Simulation summary

Task: estimate the LDA (VWN) result for willemite-II Si3N4 in I-43d (remark: doubtful: it includes the strain energy of another functional's geometry).
Answer: total energy with respect to the P63/m structure 79.28 meV/atom

Q: What does PBE+D3(BJ) give for Te in C2/m?
A: The shortest Te nearest-neighbor distance is 3.128 Å.

Q: What does r2SCAN give for Zn$_2$FeBiO$_6$ in Cmc2$_1$?
A: The net magnetic moment μ is 0.5 μB/atom.

Experiment gives BiSbO4 (C2/c) at ambient pressure a highest zone-centre phonon of 783 cm⁻¹ (powder, Raman).
Task: estimate the PBEsol result for BiSbO$_4$ in Cmmm (at 12 GPa) (remark: without LO-TO splitting).
Answer: highest optical phonon frequency at Γ 760 cm⁻¹

Measurements on NaBiS2 (alloy, Fm-3m) find a band gap of 1.4 eV (nanostructure, optical absorption).
Q: What does LDA (VWN) give for NaBiS$_2$ in I4$_1$/amd?
A: The computed E$_g$^dir is 0.915 eV.

As measured, Ir (Fm-3m) has a C44 of 268.82 GPa (single crystal, 298 K), a Poisson's ratio of 0.26, a longitudinal speed of sound of 5.32 km/s (polycrystal), a transverse speed of sound of 3050 m/s (fcc) and a Debye temperature of 420 K (calorimetric, limit T to 0 K).
Q: What does PBE give for fcc Ir?
A: The single-crystal elastic constant C44 is 257.1 GPa, the polycrystalline Poisson's ratio ν (Hill average) is 0.238, the longitudinal wave velocity of the polycrystalline aggregate is 5.405 km s⁻¹, the aggregate shear-wave velocity V$_S$ is 3.171 km s⁻¹ and the Debye temperature from elastic constants is 429.5 K.

Task: estimate the LDA result for rhombohedral LaGaO$_3$ (ε_[0001] = -0.75%, uniaxial) (remark: doubtful).
Answer: orientationally averaged effective hole mass (harmonic average) 1.312 m₀

Q: What does PBE+U give for Li4CrMn3O8 in P-1?
A: The a-axis lattice constant is 5.756 Å, the lattice parameter b is 5.838 Å and the lattice constant c is 6.061 Å.

Q: What does PW91 give for Y$_2$MoN$_2$O$_2$ in P$\bar{6}$m2 (at 2.5 GPa)?
A: The DOS within ~0.2 eV of E$_F$ is 0.278 states/eV per atom.

As measured, BaF2 (Pnma) has a density of 5.409 g/cm³ (orthorhombic).
Q: What does PBE give for orthorhombic BaF$_2$ in Pnma?
A: The mass per unit volume is 5.183 g/cc, the average nearest-neighbor distance is 2.658 Å, the a-axis lattice constant is 6.811 Å, the lattice parameter b is 4.115 Å, the lattice constant c is 8.016 Å and the average Ba-site bond length (7 nearest neighbors) is 2.703 Å.

Task: estimate the PET-OMat-S (machine-learned potential) result for InAlSb2 in P3m1.
Answer: lowest ω$_{opt}$(Γ) (< 0 if imaginary) 36.81 cm⁻¹

Task: estimate the PET-OMat-S+D3(BJ) (machine-learned potential) result for ordered Mg$_{0.5}$Cd$_{0.5}$Te in Pmn2$_1$.
Answer: volume per atom 34 A^3/atom